Calculated properties

PBEsol predicts that intermetallic W7Ta [Pm-3] has a bulk resistivity at room temperature of 21.8 micro-ohm cm.
HSE06@PBE predicts that the beryllium mercury sulfide BeHgS2 [R3m] (+3.6% uniaxial strain along [0001]) has a theoretical minimum direct band gap of 1.470 eV.
optB88-vdW predicts that Ge5Si [P3m1] (+2.25% biaxial strain in the (11-20) plane) has a theoretical E_gap of 0.00 eV.
PET-MAD-S 1.6 (machine-learned potential) gives MgZnO2 [P4/mmm] (+3% shear strain between [001] and [100]) an E_strain of 3.167 meV atom⁻¹ and a shear stress τ of 3.527 GPa.
MACE-MPA-0 (machine-learned potential) predicts that the zirconium molybdenum nitride ZrMoN [P3m1] has a stiffness matrix element C11 of 259.5 GPa, a stiffness matrix element C12 of 115.0 GPa, a stiffness matrix element C13 of 123.5 GPa, a stiffness matrix element C33 of 261.7 GPa and a stiffness matrix element C44 of -1.75 GPa.
SCAN predicts that CdBeSSe [P3m1] (remark: doubtful: it includes the strain energy of another functional's geometry) has an E_f of -0.74 eV atom⁻¹.
rev-vdW-DF2 gives α-Ta2C [P-3m1] (at 3 GPa) a mean density of states in a window of roughly ±0.2 eV centred on EF of 0.239 states/eV per atom.
rigid-ion Morse (force field) predicts that rutile SnO2 [P42/mnm] (-2.4% biaxial strain in the (001) plane) has an average volume per atom of 11.6 A^3/atom. In the lab, unstrained SnO2 (P42/mnm) shows a volume of 11.92 Å³/atom (diffraction).
PBE predicts that intermetallic TiNiSn [F-43m] (on the lattice of HfNiSn) has a highest spin moment of any atom of 0.000 μB.
PBEsol predicts that the scandium indium nitride ScInN2 [R-3m] (+1.2% biaxial strain in the (10-10) plane) has an average volume per atom of 12.1 A^3/atom.
LDA predicts that Ba2ClF3 [Pn-3m] has an average volume per atom of 22.3 A^3/atom.
PBEsol gives delafossite GaCuO2 [R-3m] (+3.6% uniaxial strain along [0001]) (remark: doubtful) a hole effective mass (harmonic mean over directions) of 0.989 m_e.
PBEsol predicts that SnSi3 [P-4m2] (+1.5% biaxial strain in the (001) plane) has a stiffness matrix element C33 of 110.2 GPa, a stiffness matrix element C44 of 56.19 GPa, an E_strain of 4.054 meV atom⁻¹, an average in-plane stress (σxx + σyy)/2 (tensile > 0) of 1.914 GPa, a Voigt-Reuss-Hill Poisson ratio ν_VRH of 0.231 and a longitudinal wave speed cL in a polycrystal of 6.068 km s⁻¹.
PET-OMAD-S (machine-learned potential) predicts that zinc-blende GaAs [F-43m] (+2.4% uniaxial strain along [110], other dimensions held) has an E_strain of 4.751 meV atom⁻¹ and a uniaxial tensile stress (negative in compression) of 2.713 GPa.
PBEsol gives WSi2Ru [Fm-3m] a frequency of the lowest Γ-point optical mode (negative values denote imaginary frequencies) of 115.6 1/cm.
r2SCAN predicts that intermetallic Zr3Al [Pm-3m] (at 2 GPa) has a bulk resistivity at room temperature of 34.7 micro-ohm cm. In the lab, Zr3Al (Pm-3m) at ambient pressure shows a resistivity of 93 μΩ cm (293 K).
LDA predicts that the scandium cobalt silicide ScCo2Si2 [I4/mmm] has an average volume per atom of 12.9 A^3/atom.
PBE0@PBE gives GeSiC2 [R3m] a theoretical minimum direct band gap of 3.529 eV.
PET-OMat-S (machine-learned potential) gives intermetallic Ti2RhCu [P4mm] an average volume per atom of 14.7 A^3/atom.
PBE predicts that the lithium nickel hydride LiNi3H4 [Pm-3m] has an average volume per atom of 6.4 A^3/atom.
LDA gives GeSi3 [P-4m2] (+3% shear strain between [110] and [001]) an E_strain of 4.260 meV atom⁻¹ and a shear stress τ of 2.216 GPa.
PBE gives intermetallic Li3Ca [Pm-3m] an E_f of 0.06 eV atom⁻¹.
PBEsol gives kotulskite (PdTe) (at 2 GPa) an average volume per atom of 20.7 A^3/atom. In the lab, PdTe (P63/mmc) at ambient pressure shows a volume of 21.17 Å³/atom (diffraction).
PBE predicts that the scandium aluminum nitride Sc3AlN4 [I4/mmm] (-0.5% biaxial strain in the (001) plane) (remark: doubtful) has a CBM effective mass of 0.21 m_e.